{"compound": "CrN2V", "space_group": "No. 194", "method": "PET-OMat-S (machine-learned potential)", "average volume per atom [Å3/atom]": 8.4}
{"compound": "CaMoO6Sr2", "space_group": "No. 225", "experiment": "CaMoO6Sr2 (P21/c): volume = 13.79 Å³/atom (diffraction)", "method": "PET-OMat-S (machine-learned potential)", "average volume per atom [Å3/atom]": 14.4}
{"compound": "As2CdO6", "space_group": "No. 162", "method": "LAK", "calculated electronic band gap [eV]": 3.08}
{"compound": "spinel Al2CdS4", "experiment": "Al2CdS4 (tetragonal, I-4): band gap = 4.2 eV (approximate)", "method": "DFT-LDA", "calculated electronic band gap [eV]": 2.46}